DFT results

| Formula | Space group | System | Functional | Remark | Calculated band gap [eV] | lab value |
|---|---|---|---|---|---|---|
| zinc-blende AlAs | F-43m | - | GW (G₀W₀@PBE) | - | 2.06 | band gap = 2.2 eV (0 K) |
| D022 NbPd3 | I4/mmm | - | WC | - | 0.00 | - |
| PbSn2 | Fm-3m | - | SCAN | - | 0.00 | - |
| C | Fd-3m | +1.6% uniaxial strain along [001], other dimensions held | GW (G₀W₀@PBE) | - | 5.25 | unstrained C (diamond, Fd-3m): band gap = 5.48 eV (CVD) |
| BeTe | F-43m | - | HSE06@PBE | - | 2.60 | band gap = 2.8 eV (indirect) |
| δ-tungsten carbide | - | - | PBE+SOC | - | 0.00 | band gap = 0 eV (a metal, no gap) |
| cubic perovskite CsHgF3 | Pm-3m | at 10 GPa | r2SCAN | doubtful | 1.14 | - |
| BN | F-43m | -1.5% biaxial strain in the (001) plane | GW (G₀W₀@PBE) | - | 5.88 | unstrained BN (zincblende, F-43m): band gap = 6.4 eV (300 K) |
| CaF2-type platinum dialuminide | - | - | WC | - | 0.00 | band gap = 0 eV (a metal, no gap) |
| calcium nitride chloride | R-3m | on the lattice of Sr2NCl | HSE06 | - | 3.17 | - |
| lithium borocarbide | P6_3/mmc | -0.5% uniaxial strain along [1-100] | HSE06@PBE | - | 1.61 | - |
| ordered Sn0.5Ge0.25Si0.25 | P-4m2 | - | B3LYP | - | 1.00 | - |
| PtRe | Pmma | - | WC | - | 0.00 | - |
| ordered AlAs0.25Sb0.75 | P-4m2 | - | GW (G₀W₀@PBE) | - | 1.49 | - |
| half-Heusler NiSbSc | - | +0.75% biaxial strain in the (001) plane | vdW-DF-cx | - | 0.26 | unstrained NiSbSc (F-43m): band gap = 0.38 eV (Arrhenius fit of resistivity) |
| TlBiS2 | R-3m | at 2 GPa | HSE06 | - | 0.45 | TlBiS2 (R-3m) at ambient pressure: band gap = 0.4 eV |
| beta-LiAl | Fd-3m | at 15 GPa | LDA | - | 0.00 | LiAl (NaTl type, Fd-3m) at ambient pressure: band gap = 0 eV (metallic, no gap) |
| antifluorite Li2S | Fm-3m | +3% shear strain between [110] and [001] | HSE06 | - | 4.30 | - |
| fluorite-type AuGa2 | - | at 5 GPa | PBE+D3 | - | 0.00 | AuGa2 (CaF2 type, Fm-3m) at ambient pressure: band gap = 0 eV (a metal, no gap) |
| SiSn | P63mc | +0.75% biaxial strain in the (0001) plane | PBE0 | - | 1.37 | - |
| cubic niobium carbide | - | -0.8% biaxial strain in the (111) plane | AM05 | - | 0.00 | unstrained NbC (NaCl type, Fm-3m): band gap = 0 eV (a metal, no gap) |
| Mg2SiO4 | Fd-3m | +0.8% biaxial strain in the (001) plane | r2SCAN | - | 5.75 | unstrained Mg2SiO4 (forsterite, Pnma): band gap = 8.8 eV |
| zinc-blende aluminum antimonide | - | - | PBE0 | - | 2.51 | band gap = 1.58 eV (zincblende, 300 K) |
| wurtzite beryllium oxide | - | - | HSE06@PBE | - | 9.51 | band gap = 10.6 eV (wurtzite) |